First-principles data

| Compound | Symmetry | Theory | Remark | Result | experiment |
|---|---|---|---|---|---|
| triclinic Cr9PdRb2S16 | P1 | r2SCAN | - | highest magnetic moment on any atom 2.76 μB; Js 0.31 T; ferromagnetic stabilization energy relative to the lowest competing magnetic order -6 meV per magnetic atom | - |
| hexagonal Nb3C14Te6 | P-6 | r2SCAN+rVV10 | the magnetic order is undecided | highest magnetic moment on any atom 0.70 μB; Js 0.09 T; magnitude of the spin polarisation P at the Fermi energy 73 % | - |
| tetragonal Ir2OsFeMn6 | I41md | r2SCAN | - | highest magnetic moment on any atom 3.65 μB; Js 0.00 T; magnitude of the spin polarisation P at the Fermi energy 0.0 %; ferromagnetic stabilization energy relative to the lowest competing magnetic order -354 meV per magnetic atom | - |
| tetragonal AuPtFe | P4mm | r2SCAN | - | highest magnetic moment on any atom 3.34 μB; Js 0.92 T; magnitude of the spin polarisation P at the Fermi energy 46 %; ferromagnetic stabilization energy relative to the lowest competing magnetic order 10 meV per magnetic atom | - |
| cubic Ga2NiCo | Fm-3m | r2SCAN | - | highest magnetic moment on any atom 1.18 μB; Js 0.33 T; magnitude of the spin polarisation P at the Fermi energy 23 %; ferromagnetic stabilization energy relative to the lowest competing magnetic order 35 meV per magnetic atom | - |
| rhombohedral VMn3O6 | R3 | r2SCAN+U | - | highest magnetic moment on any atom 4.10 μB; Js 0.45 T; ferromagnetic stabilization energy relative to the lowest competing magnetic order -5.5 meV per magnetic atom | - |
| rhombohedral TiMnBa2O6 | R3m | r2SCAN | - | highest magnetic moment on any atom 2.46 μB; Js 0.00 T; ferromagnetic stabilization energy relative to the lowest competing magnetic order -32 meV per magnetic atom | - |
| orthorhombic erbium orthoferrite | Pnma | r2SCAN+U | 4f moments left out | highest magnetic moment on any atom 3.93 μB; Js 0.00 T; ferromagnetic stabilization energy relative to the lowest competing magnetic order -203 meV per magnetic atom | ordered moment 5.8 μB (for Er, 1.25 K, neutron powder diffraction), saturation magnetisation 0.0081 T |
| orthorhombic RhEuC2 | Amm2 | r2SCAN | the magnetic order is undecided | highest magnetic moment on any atom 6.56 μB; Js 0.00 T; magnitude of the spin polarisation P at the Fermi energy 0.0 %; ferromagnetic stabilization energy relative to the lowest competing magnetic order -3 meV per magnetic atom | - |
| tetragonal MnMg3O4 | I4/mmm | r2SCAN+U | - | highest magnetic moment on any atom 4.16 μB; Js 0.00 T; ferromagnetic stabilization energy relative to the lowest competing magnetic order -48 meV per magnetic atom | - |
| hexagonal CrZnBaO4 | P63 | PBE | - | highest magnetic moment on any atom 1.42 μB; Js 0.20 T; ferromagnetic stabilization energy relative to the lowest competing magnetic order 2 meV per magnetic atom | - |
| triclinic Mn3LaCa3O9 | P1 | r2SCAN+U | - | highest magnetic moment on any atom 4.01 μB; Js 0.00 T; ferromagnetic stabilization energy relative to the lowest competing magnetic order -77 meV per magnetic atom | - |
| orthorhombic CoTeSe | Pmn21 | r2SCAN | - | highest magnetic moment on any atom 1.16 μB; Js 0.20 T; magnitude of the spin polarisation P at the Fermi energy 100 %; ferromagnetic stabilization energy relative to the lowest competing magnetic order 69 meV per magnetic atom | - |
| rhombohedral CuCrS3O12 | R-3 | r2SCAN | - | highest magnetic moment on any atom 2.31 μB; Js 0.06 T; ferromagnetic stabilization energy relative to the lowest competing magnetic order -81.1 meV per magnetic atom | - |
| rhombohedral Ni2NaO4 | R-3m | r2SCAN+U | - | highest magnetic moment on any atom 1.65 μB; Js 0.00 T; ferromagnetic stabilization energy relative to the lowest competing magnetic order -4 meV per magnetic atom | - |
| tetragonal FeBeK2O4 | I-4 | r2SCAN | - | highest magnetic moment on any atom 2.88 μB; Js 0.00 T; ferromagnetic stabilization energy relative to the lowest competing magnetic order -16 meV per magnetic atom | - |
| UFeB4 | Pbam | r2SCAN | the magnetic order is undecided | highest magnetic moment on any atom 1.35 μB; Js 0.57 T; magnitude of the spin polarisation P at the Fermi energy 60 % | - |
| orthorhombic Mo2KBr7 | Cmcm | r2SCAN+rVV10 | - | highest magnetic moment on any atom 1.79 μB; Js 0.00 T | - |
| Mn2Co4InSb | P4/mmm | r2SCAN | - | highest magnetic moment on any atom 3.47 μB; Js 1.16 T; magnitude of the spin polarisation P at the Fermi energy 20 %; ferromagnetic stabilization energy relative to the lowest competing magnetic order 77.6 meV per magnetic atom | - |
| CaAgUCl6 | P-3 | r2SCAN+rVV10 | - | highest magnetic moment on any atom 2.75 μB; Js 0.17 T | - |
| orthorhombic Co4BaCsAs4 | Cmmm | r2SCAN | - | highest magnetic moment on any atom 0.94 μB; Js 0.00 T; magnitude of the spin polarisation P at the Fermi energy 0.0 %; ferromagnetic stabilization energy relative to the lowest competing magnetic order -13 meV per magnetic atom | - |
| orthorhombic CoKF4 | Cmcm | r2SCAN+U | - | highest magnetic moment on any atom 3.08 μB; Js 0.00 T; ferromagnetic stabilization energy relative to the lowest competing magnetic order -114 meV per magnetic atom | - |
| ScNi2Si3 | I4/mmm | r2SCAN | - | highest magnetic moment on any atom 0.34 μB; Js 0.05 T; magnitude of the spin polarisation P at the Fermi energy 4 %; ferromagnetic stabilization energy relative to the lowest competing magnetic order 0.0 meV per magnetic atom | - |
| tetragonal RhK3O4 | I-42m | r2SCAN | - | highest magnetic moment on any atom 1.47 μB; Js 0.32 T | - |
| orthorhombic OsRuV | Ama2 | r2SCAN | - | highest magnetic moment on any atom 0.80 μB; Js 0.25 T; magnitude of the spin polarisation P at the Fermi energy 0.0 %; ferromagnetic stabilization energy relative to the lowest competing magnetic order 14.4 meV per magnetic atom | - |
| monoclinic MnCu2F6 | P21/c | r2SCAN | - | highest magnetic moment on any atom 3.90 μB; Js 0.33 T; magnitude of the spin polarisation P at the Fermi energy 100 %; ferromagnetic stabilization energy relative to the lowest competing magnetic order -94 meV per magnetic atom | - |
| AcFeSi | P4/nmm | r2SCAN+rVV10 | - | highest magnetic moment on any atom 2.40 μB; Js 0.00 T; magnitude of the spin polarisation P at the Fermi energy 0.0 %; ferromagnetic stabilization energy relative to the lowest competing magnetic order -134 meV per magnetic atom | - |
| triclinic Li6Ge3IrO12 | P1 | r2SCAN | - | highest magnetic moment on any atom 1.04 μB; Js 0.00 T; ferromagnetic stabilization energy relative to the lowest competing magnetic order -58 meV per magnetic atom | - |
| rhombohedral VMnF6 | R-3 | PBE | - | highest magnetic moment on any atom 3.99 μB; Js 0.00 T; ferromagnetic stabilization energy relative to the lowest competing magnetic order -16 meV per magnetic atom | - |
| hexagonal Co6ScLuB4 | P6/mmm | r2SCAN | - | highest magnetic moment on any atom 0.55 μB; Js 0.05 T; magnitude of the spin polarisation P at the Fermi energy 4 %; ferromagnetic stabilization energy relative to the lowest competing magnetic order -8 meV per magnetic atom | - |
| monoclinic MnBe2O4 | C2/m | r2SCAN+U | - | highest magnetic moment on any atom 2.60 μB; Js 0.00 T; ferromagnetic stabilization energy relative to the lowest competing magnetic order -1.6 meV per magnetic atom | - |
| orthorhombic SnTiCr2O8 | Imm2 | r2SCAN+U | - | highest magnetic moment on any atom 1.85 μB; Js 0.37 T; magnitude of the spin polarisation P at the Fermi energy 100 %; ferromagnetic stabilization energy relative to the lowest competing magnetic order 18.6 meV per magnetic atom | - |